DFT results

We ran PBE+D3(BJ) on In₂GaAlAs₄ (space group Pmm2, No. 25) and found that its volume is 26 Å³ per atom.

We ran GGA-PBEsol on hexagonal diamond Sn (space group P63/mmc) and found that its volume is 35 Å³ per atom. In the lab, Sn (I41/amd) shows a volume of 27.06 Å³/atom (298 K, diffraction).

When Cd3ZnTe4 (space group P-43m) is calculated with Stillinger-Weber (force field), the volume is 33 Å³ per atom.

We ran GGA-PBEsol on CoNiIrSi₆ (space group Imm2, No. 44) and found that its volume is 14 Å³ per atom.

We ran GGA-PBEsol on ellisite (Tl3AsS3) (space group R3m) and found that its volume is 26 Å³ per atom. As measured, it has a volume of 26.41 Å³/atom (diffraction).

When TaAs (tantalum arsenide) (space group I4₁md, No. 109) is calculated with PET-OMat-S (machine-learned potential), the volume is 18 Å³ per atom.

We ran r²SCAN on ZrS₂ (zirconium disulfide) (space group Pca2₁, No. 29) and found that its volume is 20 Å³ per atom.

When InTe (indium monotelluride) (space group I4/mcm, No. 140) is calculated with GGA-PBEsol, the volume is 31 Å³ per atom. In the lab, InTe (Fm-3m) shows a volume of 29.22 Å³/atom (diffraction).

We ran PET-OMAD-S+D3(BJ) (machine-learned potential) on Bi2Te2S (space group R-3m) and found that its volume is 29 Å³ per atom. Measurements on it find a volume of 32.48 Å³/atom (diffraction).

When NiCo₂S₄ (nickel cobalt sulfide) (space group Fd3̄m, No. 227) is calculated with GGA-PBEsol, the volume is 14 Å³ per atom.

When TiRuO4 (space group Cmmm) is calculated with GGA-PBE, the volume is 11 Å³ per atom.

We ran MACE-MPA-0 (machine-learned potential) on CsSbO₂ (space group C2/c, No. 15) and found that its volume is 25 Å³ per atom.

When γ-Si3N4 (space group Fd-3m) is calculated with GGA-PBEsol, the volume is 8 Å³ per atom. Experimentally, Si3N4 (P63/m) has a volume of 10.40 Å³/atom (295 K, diffraction).

When Sc₂TaNbO₈ (space group P2, No. 3) is calculated with GGA-PBEsol, the volume is 12 Å³ per atom.

We ran GGA-PBEsol on CuAu-ordered InGaP₂ and found that its volume is 23 Å³ per atom.

We ran PET-OMat-S (machine-learned potential) on In2Al4AsP5 (space group P3m1) and found that its volume is 23 Å³ per atom.

When ZrAlC2 (space group P4/mmm) is calculated with LDA, the volume is 11 Å³ per atom.

When ZrCoH₃ (zirconium cobalt hydride) (space group Cmcm, No. 63) is calculated with GGA-PBE, the volume is 8 Å³ per atom.

When WMoSe₄ (space group C2/m, No. 12) is calculated with SevenNet-0+D3(BJ) (machine-learned potential), the volume is 20 Å³ per atom.

When YPtSn (space group F4̄3m, No. 216) is calculated with MACE-MPA-0 (machine-learned potential), the volume is 25 Å³ per atom.

We ran GGA-PBE on Cs₂Ni₃Se₄ (space group Fmmm, No. 69) and found that its volume is 28 Å³ per atom.

When CsRbPdCl6 (space group F-43m) is calculated with PET-MAD-S 1.6 (machine-learned potential), the volume is 29 Å³ per atom.

When Al₂Fe₂Co (space group C2/m, No. 12) is calculated with GGA-PBE, the volume is 12 Å³ per atom.

We ran PET-MAD-S 1.6 (machine-learned potential) on TiW₂ (space group Fmmm, No. 69) and found that its volume is 16 Å³ per atom.